Calculated properties

DFT (LDA) gives monoclinic Cu5Ni (space group C2/m) (-1.5% (001) biaxial strain) a N(E) within ~0.2 eV of EF of 0.394 states/eV per atom, a strain-induced change in total energy of 5.879 meV per atom and an average in-plane normal stress (+ tensile, − compressive) of -6.005 GPa.
DFT-PBEsol gives Cd2PF (space group R-3m) (at 2.5 GPa) (remark: doubtful) a N(E) within ~0.2 eV of EF of 0.037 states/eV per atom.
WC predicts that hexagonal zirconium mononitride (space group P6_3/mmc) (-0.5% (0001) biaxial strain) has a N(E) within ~0.2 eV of EF of 0.279 states/eV per atom.
DFT-PBEsol predicts that monoclinic MoPtSi4Ti2 (space group Pm) has a N(E) within ~0.2 eV of EF of 0.463 states/eV per atom.
DFT-PBE predicts that TiVO4 (space group Cmmm) (+1% biaxial strain in the (001) plane) (remark: doubtful: the average over energy may be far from the value at the Fermi level itself, and can even change the other way) has a N(E) within ~0.2 eV of EF of 0.462 states/eV per atom.
DFT-PBEsol predicts that orthorhombic AlMo (space group Cmmm) has a N(E) within ~0.2 eV of EF of 0.562 states/eV per atom and a mean Fermi velocity ⟨vF⟩ of 6.149 10⁵ m/s.
DFT (LDA) gives InAlAsSb (space group R3m) (remark: doubtful) a N(E) within ~0.2 eV of EF of 0.052 states/eV per atom.
LAK gives hexagonal SeZr (space group P6_3/mmc) a N(E) within ~0.2 eV of EF of 0.390 states/eV per atom.
DFT-PBE predicts that KLaMoO4 (space group I4mm) has a N(E) within ~0.2 eV of EF of 0.303 states/eV per atom, an electron spin polarization in an energy window around EF of 46.67 % and a max. atomic spin moment ms of 1.108 μB.
rVV10 gives tetragonal CdPbS2 (space group P4/mmm) a N(E) within ~0.2 eV of EF of 0.143 states/eV per atom.
DFT-PBEsol predicts that cubic CuIn2 (space group Fm-3m) has a N(E) within ~0.2 eV of EF of 0.336 states/eV per atom and a mean Fermi velocity ⟨vF⟩ of 12.72 10⁵ m/s.
DFT-PBEsol predicts that tetragonal InNaO (space group P4/mmm) (+1.5% (110) biaxial strain) has a N(E) within ~0.2 eV of EF of 0.221 states/eV per atom, a strain-induced change in total energy of 3.427 meV per atom and an average in-plane normal stress (+ tensile, − compressive) of 2.292 GPa.
DFT-PBEsol gives trigonal C4Si3V (space group P3m1) (lattice parameters set to NbSi3C4 values) a N(E) within ~0.2 eV of EF of 0.273 states/eV per atom, an electron spin polarization in an energy window around EF of -23.28 % and a max. atomic spin moment ms of 0.539 μB.
r2SCAN+rVV10 predicts that rhombohedral rhenium hexachloride (space group R-3) (at p = 4 GPa) has a N(E) within ~0.2 eV of EF of 0.412 states/eV per atom, an electron spin polarization in an energy window around EF of 99.25 % and a max. atomic spin moment ms of 0.939 μB.
DFT-PBE gives rhombohedral AlBSb2 (space group R3m) (remark: doubtful) a N(E) within ~0.2 eV of EF of 0.046 states/eV per atom.
DFT-PBEsol predicts that V3RuCo2Si3 (space group Imm2) has a N(E) within ~0.2 eV of EF of 0.521 states/eV per atom.
DFT (LDA) gives NbMoN2 (space group P4/mmm) a N(E) within ~0.2 eV of EF of 0.622 states/eV per atom and a mean Fermi velocity ⟨vF⟩ of 5.422 10⁵ m/s.
DFT-PBEsol gives tetragonal NbO6Sr2Ti (space group P4/mmm) (-1% strain applied along the [001] axis) a N(E) within ~0.2 eV of EF of 0.191 states/eV per atom, a strain-induced change in total energy of 1.312 meV per atom and an axial stress under uniaxial loading (tensile positive) of -3.377 GPa.
DFT (r2SCAN) predicts that η2-AlCu (space group C2/m) (+0.8% biaxial strain in the (100) plane) has a N(E) within ~0.2 eV of EF of 0.203 states/eV per atom.
DFT-PBE gives monoclinic GeNi3Si3Ta (space group Pm) (-0.75% (001) biaxial strain) a N(E) within ~0.2 eV of EF of 0.406 states/eV per atom, a strain-induced change in total energy of 0.877 meV per atom and an average in-plane normal stress (+ tensile, − compressive) of -1.558 GPa.
DFT (r2SCAN) predicts that tetragonal Ag2Cu2FP (space group P4mm) (at p = 15 GPa) has a N(E) within ~0.2 eV of EF of 0.196 states/eV per atom.
DFT (LDA) gives tetragonal CuO4Y2 (space group I4/mmm) (at p = 6 GPa) (remark: doubtful) a N(E) within ~0.2 eV of EF of 0.097 states/eV per atom.
DFT (LDA) predicts that tetragonal Al6Co2Ni (space group P4/mmm) (at p = 4 GPa) has a N(E) within ~0.2 eV of EF of 0.465 states/eV per atom.
DFT-PBEsol predicts that hexagonal close-packed technetium has a N(E) within ~0.2 eV of EF of 0.970 states/eV per atom and a mean Fermi velocity ⟨vF⟩ of 5.174 10⁵ m/s.
rev-vdW-DF2 gives shandite-type Ni3Sn2S2 (space group R-3m) (-1% biaxial strain in the (10-10) plane) a N(E) within ~0.2 eV of EF of 0.482 states/eV per atom.
DFT (r2SCAN) predicts that orthorhombic CHfN3Ta3 (space group Amm2) has a N(E) within ~0.2 eV of EF of 0.272 states/eV per atom.
DFT-PBEsol predicts that rhombohedral Al2Li3 (space group R-3m) (+1% (0001) biaxial strain) has a N(E) within ~0.2 eV of EF of 0.199 states/eV per atom, a strain-induced change in total energy of 1.297 meV per atom and an average in-plane normal stress (+ tensile, − compressive) of 1.249 GPa.
DFT (LDA) gives Mn6InZnN2 (space group P4/mmm) a N(E) within ~0.2 eV of EF of 0.930 states/eV per atom, an electron spin polarization in an energy window around EF of -14.01 % and a max. atomic spin moment ms of 1.058 μB. Measurements on Mn6InZnN2 (alloy, Pm-3m) find an ordered moment of 2.49 μB (for Mn, 10 K, neutron powder diffraction).
DFT-PBE predicts that hexagonal MoPtS4 (space group P-6m2) has a N(E) within ~0.2 eV of EF of 0.540 states/eV per atom.
DFT (r2SCAN) predicts that monoclinic Al3Cu4 (space group C2/m) (+1% (001) biaxial strain) has a N(E) within ~0.2 eV of EF of 0.241 states/eV per atom, a strain-induced change in total energy of 0.796 meV per atom and an average in-plane normal stress (+ tensile, − compressive) of 0.889 GPa.
DFT (LDA) predicts that AlCNi3 (space group Pm-3m) (-0.75% biaxial strain in the (001) plane) has a N(E) within ~0.2 eV of EF of 0.384 states/eV per atom, a strain-induced change in total energy of 1.760 meV per atom and an average in-plane normal stress (+ tensile, − compressive) of -4.016 GPa.
DFT-PBE gives BaMnPd2 (space group P4/mmm) (on the lattice of BaMnAu2) a N(E) within ~0.2 eV of EF of 0.490 states/eV per atom, a mean Fermi velocity ⟨vF⟩ of 4.508 10⁵ m/s, an electron spin polarization in an energy window around EF of 11.11 % and a max. atomic spin moment ms of 3.984 μB.